DFT results

CuPt-ordered Ga0.5Al0.5As (space group R3m); HSE06@PBE; calculated bandgap: 1.34 eV
Ge2N2O (space group Imm2), (110)-oriented surface, t_film = 8.8 Å; HSE06@PBE; calculated bandgap: 2.90 eV
LiTaO3 (space group R-3c); HSE06@PBE; calculated bandgap: 5.17 eV; vs observed: LiTaO3 (near-stoichiometric ferroelectric LiTaO3, R3c): optical gap 4.7 eV (UV-visible-NIR absorption)
trigonal LiNbO3, (11-20)-oriented surface, t_film = 10.3 Å; HSE06@PBE; calculated bandgap: 5.06 eV; vs observed: bulk LiNbO3 (R3c): band gap 4.0 eV (approximate)
WMoS2Se2 (space group Cm); HSE06@PBE; calculated bandgap: 1.33 eV; vs observed: WMoS2Se2 (alloy, P63/mmc): optical gap 1.74 eV (nanostructure, UV-Vis absorbance)
ordered MgS0.5Se0.5 (space group R-3m), (11-20)-oriented surface, t_film = 9.4 Å; r²SCAN; calculated bandgap: 1.66 eV
diamond cubic Si (space group Fd-3m), (110) surface, 5.8 Å film, hydrogen-capped; DFT-LDA; calculated bandgap: 1.46 eV; vs observed: bulk Si (diamond cubic, Fd-3m): band gap 1.1 eV
GaBP2 (space group P3m1), (11-20)-oriented surface, t_film = 5.2 Å; DFT-LDA (remark: doubtful: the gap is so narrow that the bands may be crossed or inverted); calculated bandgap: 0.03 eV
WMo2N3 (space group P-6m2), (11-20) surface, 5.7 Å film; GGA-PBE; calculated bandgap: 0.00 eV
AlAs, (10-10)-oriented film, ≈14-Å-thick layer; HSE; calculated bandgap: 2.11 eV
ordered Sn0.5Si2.5C (space group P-42m); GGA-PBEsol; calculated bandgap: 0.00 eV
chalcopyrite CuInS2 (space group I-42d), (110)-oriented surface, t_film = 9.7 Å; HSE03; calculated bandgap: 1.50 eV; vs observed: bulk CuInS2 (chalcopyrite, I-42d): band gap 1.5 eV
ordered NiGe0.5Si0.5 (space group Pmn21), (100)-oriented surface, t_film = 3.4 Å; GGA-PBE; calculated bandgap: 0.00 eV
PbHfS3 (space group Pnma), (010)-oriented surface, t_film = 5.7 Å; GGA-PBE; calculated bandgap: 1.73 eV
Fe5Ni (space group Cmmm), (100)-oriented surface, t_film = 4.0 Å; GGA-PBE; calculated bandgap: 0.00 eV
tetragonal SrTiO3; GLLB-SC; calculated bandgap: 4.03 eV; vs observed: band gap 3.22 eV (perovskite, single crystal, 8 K, photoluminescence)
Sc3InAlN5 (space group Imm2); HSE; calculated bandgap: 1.96 eV
ZrSSe (space group R3m), 2D slab, 2L; r²SCAN+rVV10; calculated bandgap: 0.75 eV; vs observed: ZrSSe (P-3m1): band gap 1.46 eV (single crystal, n-type, approximate)
GeSiO4 (space group P21/c), (001) surface, 9.4 Å film; GGA-PBE; calculated bandgap: 2.51 eV
GaAl2Sb3 (space group Imm2), (010)-oriented surface, t_film = 19.8 Å; HSE06@PBE; calculated bandgap: 1.15 eV
ordered Sn0.25Si0.75 (space group R3m), (11-20)-oriented surface, 10.2-Å-thick slab passivated with hydrogen; rVV10; calculated bandgap: 1.05 eV
TlAl (space group R-3m); GGA-PBEsol; calculated bandgap: 0.00 eV
GeSb2SeTe3 (space group R3m); HSE (remark: doubtful: the k-points may have missed a band edge, or a crossing of bands); calculated bandgap: 0.32 eV
Ta2RuCo (space group P4/mmm), (110) surface, 8.5 Å film; GGA-PBEsol; calculated bandgap: 0.00 eV
Y4As2S3 (space group P-6m2); GGA-PBE; calculated bandgap: 0.00 eV
TaPbSe2 (space group P-6m2); GGA-PBE; calculated bandgap: 0.00 eV; vs observed: band gap 0 eV (a metal, no gap)
Ge2TeSe (space group Pm); SCAN; calculated bandgap: 0.21 eV
NaC (space group I41/acd), (110)-oriented surface, t_film = 9.6 Å; HSE06@PBE; calculated bandgap: 4.55 eV
VWCN (space group R3m), (11-20) surface, 4.5 Å film; GGA-PBEsol; calculated bandgap: 0.00 eV
ordered In0.5Ga0.5Se (space group Cm), 2D slab, 2L; PBEsol+D3; calculated bandgap: 1.36 eV
Bi2Te3 (space group R-3m); HSE06@PBE; calculated bandgap: 0.53 eV; vs observed: band gap 0.14 eV (298 K, indirect)
Ag2In2Se3S (space group C2); GGA-PBE (remark: doubtful: the gap is so narrow that the bands may be crossed or inverted); calculated bandgap: 0.02 eV